DFT results

crystal, space group, system, functional, remark, result, lab value
Y3Ru2Ni, P4/mmm, +2% biaxial strain in the (110) plane, GGA-PBEsol, without LO-TO splitting, maximum zone-center phonon frequency (no LO-TO splitting) 213 cm⁻¹, -
ZnGeSe₂, "R3m, No. 160", -, rev-vdW-DF2, without LO-TO splitting, maximum zone-center phonon frequency (no LO-TO splitting) 220 cm⁻¹, -
PbCd2S3, Imm2, +4.5% uniaxial strain along [001], HISS, -, calculated lowest direct bandgap 2.814 eV, -
B2In2PAs3, Cm, -, GGA-PBEsol, -, average DOS within approximately ±0.4 eV of the Fermi level 0.157 states/eV per atom; maximum zone-centre vibrational frequency of the computational cell 658.2 cm⁻¹, -
HfTaC₂, "R3̄m, No. 166", -, r2SCAN meta-GGA, -, ρ(300 K) 17 μΩ-cm, -
Na₂SeO₄ (sodium selenate), "I4̄2m, No. 121", same cell size and shape as Na₂TeO₄, r2SCAN meta-GGA, -, frequency of the lowest Γ-point optical mode (negative values denote imaginary frequencies) 105.7 cm⁻¹; mean clamped-ion dielectric constant 2.008; orientationally averaged refractive index in the long-wavelength limit 1.417; ne − no 0.005, "unstrained Na2SeO4 (Fddd): refractive index 1.52 (powder, at 589 nm, middle principal value, grain immersion)"
gamma-TiAl, P4/mmm, -, MACE-MPA-0 (machine-learned potential), -, volume per atom 16 Å³/atom, -
3C-SiC, F-43m, +2.25% shear strain between [110] and [001], r2SCAN meta-GGA, -, mean distance to the closest neighbouring atom 1.874 Å; minimum first-shell distance around C 1.874 Å; distance from carbon to the furthest atom in its first coordination sphere 1.900 Å, -
Li2TlGaTe4, I-4, +1% uniaxial strain along [001], r2SCAN meta-GGA, -, frequency of the lowest Γ-point optical mode (negative values denote imaginary frequencies) 40.99 cm⁻¹; mean clamped-ion dielectric constant 7.788; orientationally averaged refractive index in the long-wavelength limit 2.791, -
NaCaLuH₆, "P6̄, No. 174", -, PBEsol+D3(BJ), -, frequency of the lowest Γ-point optical mode (negative values denote imaginary frequencies) 62.09 cm⁻¹, -
Ti₆Se₅O, "P6̄2m, No. 189", -, HSE06 hybrid DFT, -, average DOS within approximately ±0.4 eV of the Fermi level 0.140 states/eV per atom; Hill shear modulus 86.80 GPa; Hill Young's modulus EH 216.1 GPa; maximum zone-centre vibrational frequency of the computational cell 371.6 cm⁻¹; Poisson's ratio (Voigt–Reuss–Hill average) 0.245; polycrystalline longitudinal sound velocity 6.437 km/s, -
Bi2OSe2, Cmc21, -, GGA-PBEsol, doubtful, mean clamped-ion dielectric constant 15.19; direction-averaged lattice contribution to the thermal conductivity at 300 K 0.947 W/m-K; average lattice thermal conductivity of the isotopically pure crystal at 300 K 0.950 W/m-K; orientationally averaged refractive index in the long-wavelength limit 3.897, -
W8AlC3, P422, -, MS2, -, average DOS within approximately ±0.4 eV of the Fermi level 0.506 states/eV per atom, -
Y2GaTe, R-3m, -, GGA-PBEsol, -, orientationally averaged ρλ figure of merit 22.55 10⁻¹⁶ Ω m²; ab-plane ρ × λ 17.97 10⁻¹⁶ Ω m²; (ρλ)_c 45.96 10⁻¹⁶ Ω m²; Poisson's ratio (Voigt–Reuss–Hill average) 0.297; polycrystalline longitudinal sound velocity 4.220 km/s; transverse sound velocity vt of the polycrystalline aggregate 2.268 km/s, -
VFeSb, P63/mmc, -1.5% uniaxial strain along [1-100], SevenNet-0 (machine-learned potential), "doubtful: the cells may differ in a second way, such as a distortion that only some of them made, so their differences needn't come from the stated change", strain energy per atom -4.171 meV atom⁻¹; longitudinal stress in uniaxial tension (+) or compression (−) 3.433 GPa, -
Mg2ZnO3, Immm, -, r2SCAN meta-GGA, -, direction-averaged lattice contribution to the thermal conductivity at 300 K 18.80 W/m-K; average lattice thermal conductivity of the isotopically pure crystal at 300 K 19.30 W/m-K, -
CaMnBr₄Cl₂, "C2, No. 5", -, TASK, -, largest single-site spin moment (m_max) 3.542 μ_B, -
CuAuMnGeSe₄, "I4̄, No. 82", -, PET-OMat-S (machine-learned potential), -, Hill shear modulus 17.53 GPa; Hill Young's modulus EH 47.63 GPa; maximum zone-centre vibrational frequency of the computational cell 230.5 cm⁻¹; Poisson's ratio (Voigt–Reuss–Hill average) 0.358, -
SnGeO4, I-4m2, -0.8% biaxial strain in the (001) plane, MACE-MPA-0+D3(BJ) (machine-learned potential), -, strain energy per atom 1.153 meV atom⁻¹; average in-plane stress (σxx + σyy)/2 (tensile > 0) -1.873 GPa, -
InGa5Al2As8, R3m, -, r2SCAN meta-GGA, -, hole effective mass mh* harmonically averaged over directions 0.222 m_e, -
AlHfTaO₆, "P4₂nm, No. 102", -, r²SCAN+D3(BJ)-ATM, -, hole effective mass mh* harmonically averaged over directions 1.958 m_e, -
Li3MoO3F3, R3, -, RPA@r²SCAN, -, formation enthalpy -2.6 eV per atom, -
NbW, P4/nmm, -, HSE06 hybrid DFT, doubtful: it includes the strain energy of another functional's geometry, formation enthalpy 0.0 eV per atom, -
Ca₃Cd, "Pm3̄m, No. 221", -, HSE06 hybrid DFT, -, calculated band gap 0.0 eV, -